DFT results

MnFe4Pt2Pd3 [Pm]
functional: PET-OMat-S (machine-learned potential)
bulk modulus: 158 GPa

Ti2IrPdSi4 [Pm]
functional: DFT (PBE)
volume: 14.7 Å³ per atom

BaCaTiO4 [I4mm]
functional: MACE-MPA-0 (machine-learned potential)
formation energy: -3.10 eV per atom

ordered Ta0.75Nb0.25 [Cmmm]
functional: DFT (PBE)
lattice constant a: 3.320 Å
lattice constant b: 4.700 Å
lattice constant c: 9.367 Å
density: 14.45 g/cm³
mean distance to the nearest neighbour: 2.870 Å

hexagonal close-packed aluminum
functional: optB88-vdW
volume: 16.9 Å³ per atom
experiment: Al (Fm-3m): volume = 16.60 Å³/atom (diffraction)

SrTaP2Cl [Ima2], +3.6% equibiaxial strain in (001)
functional: DFT (PBEsol)
energy relative to the unstrained cell: 20.49 meV/atom
mean in-plane stress, positive in tension: 3.885 GPa

HgZn5S6 [Pm], same cell size and shape as HgZn5Se6
functional: DFT-LDA
mean electron effective mass: 0.10 electron masses

ordered Mg0.5Zn0.5O [P3m1], -1% equibiaxial strain in (10-10)
functional: GLLB-SC
mean electron effective mass: 0.33 electron masses

wurtzite AlP [P63mc]
functional: MS2
calculated smallest direct gap: 3.043 eV
experiment: AlP (F-43m): smallest direct gap = 3.6 eV (298 K, at zone centre)

SbBN2 [P-6m2], same cell size and shape as AlBN2
functional: rev-vdW-DF2
mean distance to the nearest neighbour: 1.663 Å
mean distance from the Sb site to its 3 nearest neighbours: 1.663 Å

akimotoite (magnesium metasilicate) [R-3], under uniaxial strain of -2% in the [0001] direction
functional: PET-OMat-S (machine-learned potential)
lowest optical phonon at the zone centre (negative if imaginary): 281.2 cm⁻¹

Cd2SSe [R3m]
functional: PBE+D3(BJ)
volume: 26.9 Å³ per atom